When orthorhombic Al4AsSb3 (space group Amm2) is calculated with DFT-LDA, the V/N is 27 Å³/atom.

When orthorhombic nickel monosilicide (space group Pmmn) is calculated with BLYP, the V/N is 13 Å³/atom. Measurements on NiSi (Pnma) find a volume of 12.15 Å³/atom (diffraction).

We ran GGA-PBE on tetragonal MoNi (space group P4/nmm) and found that its V/N is 13 Å³/atom.

When cubic perovskite cesium lead fluoride is calculated with PET-MAD-S 1.6 (machine-learned potential), the V/N is 23 Å³/atom. In experiments on it, the volume is 21.77 Å³/atom (diffraction).

When tetragonal Fe2NiGaN (space group P4/mmm) is calculated with PET-OMat-S (machine-learned potential), the V/N is 11 Å³/atom.

We ran PET-MAD-S 1.6 (machine-learned potential) on rhombohedral Cu2PBr (space group R3m) and found that its V/N is 20 Å³/atom.

We ran GGA-PBEsol on monoclinic Li3GaIn2O6 (space group C2/m) and found that its V/N is 10 Å³/atom.

When cubic La4AlFe3O12 (space group Im-3m) is calculated with PET-OMat-S (machine-learned potential), the V/N is 12 Å³/atom.